According to RPBE, the (11-20) facet of WC-type molybdenum monophosphide (thickness t = 14.6 Å) has a workfunction of 4.25 eV.

According to PBE+D3(BJ), a 2D sheet of 3R-niobium(IV) selenide (3L) has a workfunction of 5.54 eV. In the lab, NbSe2 (P63/mmc) shows a work function of 5.9 eV.

At the DFT (PBEsol) level, the (100) facet of ZrTiGe2Si2 in No. 5 (thickness t = 4.4 Å) shows a workfunction of 4.16 eV.

According to r2SCAN meta-GGA, the (010) facet of FeB-type YPt in No. 62 (thickness t = 9.0 Å) has a workfunction of 3.53 eV.

At the DFT-LDA level, the (110) surface of MgIn in P4/mmm (4.6 Å film) shows a workfunction of 4.06 eV.

At the DFT (PBEsol) level, a sheet of PdTa2S4Se2 (remark: doubtful) shows a workfunction of 5.38 eV.

At the DFT-LDA level, a 2D sheet of ZrTaSnS6 in No. 8 (layer count 1) shows a workfunction of 5.88 eV.

At the PW91 level, the (110) facet of Ti2HfCN2 in No. 139 (thickness t = 8.8 Å) shows a workfunction of 3.03 eV.

At the optB88-vdW level, the (001) facet of alpha-elemental iron (thickness t = 9.8 Å) shows a workfunction of 4.27 eV. Experimentally, it has a work function of 4.68 eV (bcc, single crystal, (001) face).

According to PBE+SOC, a 2D sheet of Ta2WS6 has a workfunction of 5.84 eV.

According to rSCAN, the (11-20) facet of aluminium diboride (AlB2) in No. 191 (thickness t = 6.0 Å) has a workfunction of 4.97 eV.

At the PBE+D3(BJ) level, a sheet of 2H-TaS2 in P63/mmc (3 layers) shows a workfunction of 5.93 eV. Measurements on TaS2 (P63/mmc) find a work function of 5.6 eV.

According to DFT (PBEsol), the (100) facet of B27 titanium monosilicide (thickness t = 6.5 Å) has a workfunction of 3.03 eV.

At the DFT (PBE) level, the (10-10) facet of In2AlP3 in No. 164 (thickness t = 13.2 Å) shows a workfunction of 4.50 eV.

According to DFT (PBEsol), the (010) surface of WHfO4 in Pmmm (10.3 Å film) has a workfunction of 5.46 eV.

At the DFT-LDA level, a 2D sheet of CdHgPCl in No. 160 (layer count 1) (remark: doubtful: the k-mesh, or the interpolation on it, may be too coarse) shows a workfunction of 4.54 eV.

According to vdW-DF-C09, the (11-20) facet of Hf4Al2CN in No. 164 (thickness t = 8.0 Å) has a workfunction of 2.91 eV.

At the DFT (PBEsol) level, the (11-20) facet of NiAs-type nickel bismuthide in No. 194 (thickness t = 10.3 Å) shows a workfunction of 4.32 eV.

At the DFT (PBE) level, the (010) facet of ZrTi3N4 in No. 12 (thickness t = 4.6 Å) shows a workfunction of 3.09 eV.

At the DFT (PBEsol) level, the (110) facet of TaNbC2 in No. 123 (thickness t = 8.9 Å) shows a workfunction of 3.60 eV.

According to DFT (PBEsol), the (100) facet of Si2CGe in No. 31 (thickness t = 11.7 Å) (remark: doubtful) has a workfunction of 4.77 eV.

At the DFT (PBE) level, the (111) facet of L12 ScIr3 in No. 221 (thickness t = 9.0 Å) shows a workfunction of 4.26 eV.

At the DFT (PBEsol) level, the (100) facet of Li2Ag5 in No. 12 (thickness t = 14.6 Å) shows a workfunction of 3.65 eV.

According to DFT (PBE), the (100) facet of D022 Ni3Nb (thickness t = 5.5 Å) has a workfunction of 4.45 eV.